Computed values

BaPd2S4 in P21/m was studied in evGW0@PBEsol, where its calculated smallest direct gap equals 1.799 eV.

Within DD-RSH-CAM, Cs3TlF6 in I4/mmm is found to have a calculated band gap of 8.5 eV.

Ti5Mo in P-3m1 was studied in r2SCAN+SOC, where its volume equals 17 Å³ per atom.

Within SCAN+rVV10, hexagonal Lu₅Sb₃S in P6₃/mcm, #193 is found to have a density of states within about 0.4 eV of the Fermi level of 0.546 states/eV per atom.

Within r²SCAN, orthorhombic ordered Ir₂Si₀.₅Ge₀.₅ in Pmn2₁, #31 (+3.6% shear strain between [100] and [001]) is found to have a density of states within about 0.4 eV of the Fermi level of 0.480 states/eV per atom, an energy relative to the unstrained cell of 6.126 meV/atom and a shear stress of 3.914 GPa.

hexagonal IrZrSi in P-62m, #189 was studied in TASK, where its density of states within about 0.2 eV of the Fermi level equals 0.377 states/eV per atom.

tetragonal NiHfSr₂O₆ in P4/mmm, #123 (-0.75% biaxial strain in the (110) plane) was studied in PBEsol, where its net magnetic moment equals 0.0 μB per atom.

Within HSE06, monoclinic NiW₂TiSi₄ in Pm, #6 is found to have a calculated band gap of 0.0 eV.

tetragonal lithium perrhenate in I4₁cd, #110 was studied in MACE-MPA-0+D3(BJ) (machine-learned potential), where its shear modulus (Hill average) equals 7.74 GPa, its Young's modulus (Hill average) equals 21.40 GPa, its elastic constant C11 equals 44.31 GPa, its elastic constant C12 equals 15.35 GPa, its elastic constant C13 equals 29.90 GPa and its elastic constant C33 equals 36.68 GPa.

SnZr2Se3Te2S in Cm was studied in LDA (remark: doubtful: it includes the strain energy of another functional's geometry), where its formation energy equals -0.9 eV per atom.

orthorhombic NiCr₂B₂ in Immm, #71 was studied in r²SCAN, where its density of states within about 0.2 eV of the Fermi level equals 0.527 states/eV per atom.

Within HSE06+D3, monoclinic C₈H₁₈As₂O₄ in C2/m, #12 (at 2 GPa) (remark: doubtful) is found to have a mean electron effective mass of 2.86 electron masses.

triclinic C₅H₆N₂O₅ in P-1, #2 was studied in HSE06+D3, where its lattice constant a equals 5.868 Å, its lattice constant b equals 6.753 Å, its lattice constant c equals 9.499 Å, its density equals 1.753 g/cm³ and its mean distance to the nearest neighbour equals 1.113 Å. Experimentally, it has a = 5.899, b = 6.929, c = 9.592 Å (single crystal, 298 K, single-crystal X-ray diffraction, on the paper's own axes).

Within MACE-MPA-0 (machine-learned potential), Ti2Cr2C3N in R-3m is found to have a volume of 9 Å³ per atom.

chalcopyrite CdSnAs2 in I-42d (+1.5% biaxial strain in the (110) plane) was studied in PBEsol, where its lattice constant a equals 6.121 Å, its lattice constant c equals 12.19 Å, its density equals 5.542 g/cm³, its mean distance to the nearest neighbour equals 2.637 Å, its shortest distance from Cd to its first shell of neighbours equals 2.645 Å and its longest distance from Cd to its first shell of neighbours equals 2.660 Å. Experiment gives unstrained CdSnAs2 (chalcopyrite, I-42d) a = 6.092 Å (X-ray diffraction) and a density of 5.72 g/cm³.

trigonal Sn₃Ge₂Pb₇ in P3m1, #156 was studied in PBEsol, where its volume equals 36 Å³ per atom.

monoclinic Sn₄Ag₂Pd in C2/m, #12 was studied in PBEsol, where its volume equals 22 Å³ per atom.

Within HSE06, wurtzite zinc telluride in P6₃mc, #186 is found to have a calculated band gap of 2.3 eV. As measured, ZnTe (P63mc) has a band gap of 2.3 eV (nanostructure, micro-photoluminescence of single nanowires at room temperature).

Within r²SCAN, MgCd2Hg2Te5 in C2/m is found to have a shortest distance from Cd to its first shell of neighbours of 2.997 Å and a longest distance from Cd to its first shell of neighbours of 3.125 Å.

tetragonal PdNiCo₂ in P4/nmm, #129 was studied in LDA (remark: doubtful), where its magnetocrystalline anisotropy (positive for an easy axis) equals -0.024 meV/atom.

trigonal Cu₃LuP₂ in P-3m1, #164 was studied in r²SCAN, where its calculated band gap equals 0.0 eV.

Within r²SCAN, rhombohedral CdMg₂Ge₄O₇ in R3m, #160 is found to have a formation energy of -1.4 eV per atom.

Within r²SCAN, rhombohedral ordered Mg₀.₃₇₅Hg₀.₆₂₅S in R3m, #160 is found to have a hole mass (harmonic mean over directions) of 0.376 m_e.

Within LDA, tetragonal WHf₄N₄ in I4/m, #87 (+3.6% biaxial strain in the (100) plane) is found to have a density of states within about 0.2 eV of the Fermi level of 0.220 states/eV per atom.